Calculated properties

| crystal | symmetry | lab value | theory | volume [Å³ per atom] |
|---|---|---|---|---|
| AlAsO3 | R-3 | - | HSE06+D3 | 12.0 |
| LaCdI | R3̄m | - | r²SCAN+rVV10 | 36.1 |
| Sr2Pd6B | Fm-3m | - | DFT-PBEsol | 16.5 |
| Mg₄Rh₃PtGa | Amm2 | - | DFT (r2SCAN) | 15.3 |
| V6Au6Al2C3 | P-3m1 | - | DFT (r2SCAN) | 13.7 |
| ZrNiAl | P6̄2m | - | DFT (r2SCAN) | 15.8 |
| cubic hafnium(IV) nitride | I4̄3d | volume 10.75 Å³/atom (diffraction) | DFT (r2SCAN) | 10.8 |
| CuMgGaCl₆ | Cc | - | DFT (r2SCAN) | 37.5 |
| NiSbAs | Pbca | - | DFT (r2SCAN) | 18.4 |
| BaCu₂O₂ | I4₁/amd | volume 16.48 Å³/atom (diffraction) | DFT (r2SCAN) | 16.5 |
| NaBa₂VO₅ | Pnma | - | DFT (r2SCAN) | 17.2 |
| TlAl3P2S2 | Amm2 | - | rev-vdW-DF2 | 22.8 |